Calculated properties

TiTaTe$_{4}$ (titanium tantalum telluride) (No. 10); r2SCAN+D4; elastic shear modulus 21 GPa; Young modulus 50 GPa
c-BP; r2SCAN+rVV10; elastic shear modulus 174 GPa; Young modulus 390 GPa; vs experiment: shear modulus = 157 GPa (polycrystal, derived from nanoindentation modulus and X-ray bulk modulus), Young's modulus = 362 GPa (polycrystal, nanoindentation)
Ti20Mo4N23 (P4/mmm); r2SCAN; elastic shear modulus 190 GPa; Young modulus 471 GPa
ThZr5C4N2 (P21/m); r2SCAN; elastic shear modulus 135 GPa; Young modulus 329 GPa